Simulation summary

DFT (PBE) gives Li₁₆Nb₂N₈O (R3̄) (-0.8% biaxial strain in the (0001) plane) (remark: doubtful) a reciprocal of the direction-averaged inverse hole effective mass of 2.961 m0.
DFT-LDA predicts that HfTiSi2 (Pmc21) has a lattice parameter a of 3.665 Å, a lattice constant b of 10.10 Å, a unit-cell edge length c of 6.632 Å, a ρ of 7.644 g/cc, an average nearest-neighbour interatomic distance of 2.499 Å and a shortest Hf–X distance (X in the first shell) of 2.627 Å.
DFT (PBEsol) gives ordered Ga₀.₅Al₀.₅P (P3m1) a wavenumber of the lowest-lying optical phonon at the Brillouin zone centre (negative if imaginary) of 85.78 cm⁻¹, a mean electronic dielectric constant ε_∞ of 9.447 and a direction-averaged n(0) of 3.074.
PBE+D3(BJ) predicts that Ba4ICl7 (Pm) has a volume of 30.3 Å³ per atom.
DFT (PBEsol) predicts that AgS (C2/c) has a mean bond length between the S site and its 3 nearest neighbours of 2.447 Å.
DFT (r2SCAN) gives Mn₄CrGaO₇ (P6₃/mmc) a total magnetic moment per atom of 0.00 μB per atom.
PET-OMat-S (machine-learned potential) predicts that rocksalt GeC (+3% biaxial strain in the (001) plane, other dimensions held) (remark: without LO-TO splitting) has a maximum zone-center phonon frequency (no LO-TO splitting) of 224 cm⁻¹.
DFT (PBE) predicts that TmLaMn₂Ag₄ (Cmcm) has a formation energy of 0.04 eV per atom.
PET-OMAD-S (machine-learned potential) gives CdPt₂ (Fd3̄m) an isotropic shear modulus μ (Hill approximation) of 47.05 GPa, a modulus of elasticity (Hill average) of 130.0 GPa, a stiffness matrix element C11 of 219.6 GPa, a stiffness matrix element C12 of 165.2 GPa, a stiffness matrix element C44 of 67.90 GPa and a VRH Poisson's ratio of 0.382.
Measurements on Si0.5Ge0.5 (alloy, amorphous) find an optical gap of 1.45 eV (film, hydrogenated a-Si,Ge:H, about 50 at.% Ge, glow discharge, Tauc plot). hybrid DFT (HSE06) gives SiGe (R3m) a calculated bandgap energy of 1.03 eV.
DFT-LDA predicts that BaAl₂ZrO₆ (R32) has a calculated smallest direct gap of 3.071 eV.
DFT (r2SCAN) gives NaZn₃Al (P6/mmm) a volume of 17.5 Å³ per atom.
DFT (PBEsol) predicts that AuCu₃In₄ (P2/m) has a volume of 19.2 Å³ per atom.
Measurements on MnSi (P213) find a volume of 11.82 Å³/atom (diffraction). PET-OMat-S (machine-learned potential) gives B20 MnSi (P213) a volume of 11.6 Å³ per atom.
As measured, unstrained HfO2 (P21/c) has a volume of 11.53 Å³/atom (diffraction). PET-MAD-S 1.6 (machine-learned potential) predicts that HfO₂ (Pca2₁) (+2% biaxial strain in the (001) plane) has a volume of 11.5 Å³ per atom.
DFT (PBEsol) gives ordered Al₁.₅Ga₀.₅S₃ (R3) (+1.5% uniaxial strain along [0001]) a volume of 17.5 Å³ per atom.
WC gives Co₂Cu₂Al (Imm2) (-1.5% uniaxial strain along [100], other dimensions held) a total magnetic moment per atom of 0.49 μB per atom.
PET-OMAD-S+D3(BJ) (machine-learned potential) gives CdZnSe2 (R3m) a volume of 24.4 Å³ per atom.
DFT (r2SCAN) predicts that Pb2Sn2Se3S (I4/mmm) (at 0.5 GPa) has a lattice parameter a of 6.032 Å, a unit-cell edge length c of 12.09 Å, a ρ of 6.952 g/cc, an average nearest-neighbour interatomic distance of 2.988 Å, a shortest S–X distance (X in the first shell) of 2.941 Å and a longest S–X distance (X = first-shell neighbor) of 3.016 Å.
DFT (PBEsol) predicts that Sb₃InO₄Se₂ (Amm2) (at 8 GPa) has a lattice parameter a of 5.142 Å, a lattice constant b of 5.146 Å, a unit-cell edge length c of 11.49 Å, a ρ of 7.666 g/cc and an average nearest-neighbour interatomic distance of 2.315 Å.
PET-MAD-S 1.6 (machine-learned potential) predicts that ordered PbGe₀.₅Si₂.₅ (Cm) (on the lattice of Sn2GeSi5) (remark: without LO-TO splitting) has a maximum zone-center phonon frequency (no LO-TO splitting) of 470 cm⁻¹.
DFT (PBE) predicts that Au₃Bi₃In₂Sn (P3m1) (+1% biaxial strain in the (0001) plane) has a density of states N(E) averaged over approximately E_F ± 0.2 eV of 0.440 states/eV per atom and a mean in-plane stress σ_∥ (positive = tensile) of 0.569 GPa.
rVV10 gives Ga₂B₂N₃As (Pmm2) (on the lattice of Al2B2N3As) a wavenumber of the lowest-lying optical phonon at the Brillouin zone centre (negative if imaginary) of -184.4 cm⁻¹.
DFT (r2SCAN) gives Mg₂SnSiO₆ (R3) (-1.5% biaxial strain in the (0001) plane) a volume of 9.7 Å³ per atom.
In experiments on unstrained La2C3 (I-43d), the density is 6.08 g/cm³. In experiments on unstrained La2C3 (Pu2C3 type, I-43d), a = 8.82 Å. DFT (PBE) gives La₂C₃ (I4̄3d) (-1% uniaxial strain along [111]) (remark: doubtful: the cells may differ in a second way, such as a distortion that only some of them made, so their differences needn't come from the stated change) a lattice parameter a of 8.822 Å, a ρ of 6.072 g/cc, an average nearest-neighbour interatomic distance of 1.872 Å and a mean transverse normal strain of 0.583 %.
In the lab, Ba2In2O5 (Ima2) shows a volume of 16.97 Å³/atom (diffraction). SevenNet-0+D3(BJ) (machine-learned potential) predicts that Ba₂In₂O₅ (Ima2) has a volume of 17.4 Å³ per atom.
DFT-LDA predicts that B₄Al₂N₅P (P3m1) has a volume of 8.2 Å³ per atom.
DFT (PBEsol) predicts that CoCuIn (P3m1) has a density of states N(E) averaged over approximately E_F ± 0.2 eV of 1.028 states/eV per atom, a ⟨v_F⟩ of 2.556 10⁵ m/s, a spin polarization ratio near the Fermi energy of -55.75 % and a largest atomic spin magnetic moment of 0.938 μ_B.
PET-MAD-S 1.6 (machine-learned potential) predicts that ZrSi₅C₂Ge₄ (Pm) has a bulk modulus B of 92 GPa.
LDA (VWN) gives α-Sn (Fd-3m) a density of states N(E) averaged over approximately E_F ± 0.2 eV of 0.079 states/eV per atom.
DFT (PBE) predicts that a 2D sheet of WSnS₄ has a workfunction of 5.88 eV.
r2SCAN+D3(BJ) gives WNb3Se7Te (P3m1) (remark: doubtful) a density of states N(E) averaged over approximately E_F ± 0.4 eV of 0.554 states/eV per atom.